Calculated properties

* CdCl2-type NiCl2 [R-3m, #166]: DFT (LDA) (remark: without LO-TO splitting) top optical phonon 280 cm⁻¹
* NaSbF6 [Fm-3m, #225]: DFT-PBEsol (remark: doubtful; without LO-TO splitting) top optical phonon 628 cm⁻¹
* rock salt LaSb, biaxial ε_∥ = +1%, (001) plane: DFT-PBE (remark: without LO-TO splitting) top optical phonon 121 cm⁻¹
* InGa2As2Sb [P3m1, #156]: MACE-MPA-0 (machine-learned potential) (remark: without LO-TO splitting) top optical phonon 225 cm⁻¹
* delta-TiCu: DFT-PBEsol (remark: without LO-TO splitting) top optical phonon 246 cm⁻¹
* cubic perovskite CsPbF3: DFT-PBE (remark: doubtful; without LO-TO splitting) top optical phonon 130 cm⁻¹
* VReIrPt [Pmm2]: PET-MAD-S 1.6 (machine-learned potential) (remark: without LO-TO splitting) top optical phonon 239 cm⁻¹
* MgY2Te4 [P-6m2, #187], biaxial ε_∥ = +2%, (0001) plane: MACE-MPA-0 (machine-learned potential) (remark: without LO-TO splitting) top optical phonon 261 cm⁻¹
* CuZr2 [I4/mmm]: DFT-PBE (remark: without LO-TO splitting) top optical phonon 209 cm⁻¹
* LaBiGa2O6 [R32]: MACE-MPA-0 (machine-learned potential) (remark: without LO-TO splitting) top optical phonon 632 cm⁻¹
* Ca2LiGe [F-43m]: PET-OMAD-S (machine-learned potential) (remark: without LO-TO splitting) top optical phonon 277 cm⁻¹
* L12 Ni3Pd [Pm-3m, #221]: EAM (force field) (remark: without LO-TO splitting) top optical phonon 280 cm⁻¹
* NiO [P42/mmc]: DFT (LDA) (remark: without LO-TO splitting) top optical phonon 694 cm⁻¹ [measured: NiO (R-3m): highest zone-centre phonon 398.6 cm⁻¹ (295 K, infrared reflectivity)]
* NiCu2Zn [P4/mmm, #123]: PET-OMat-S (machine-learned potential) (remark: without LO-TO splitting) top optical phonon 250 cm⁻¹
* zinc blende ScN: DFT (LDA) (remark: without LO-TO splitting) top optical phonon 519 cm⁻¹ [measured: ScN (Fm-3m): highest zone-centre phonon 340.7 cm⁻¹ (film, spectroscopic ellipsometry)]
* Ta2HfSi6 [C222, #21]: PET-OMat-S (machine-learned potential) (remark: without LO-TO splitting) top optical phonon 386 cm⁻¹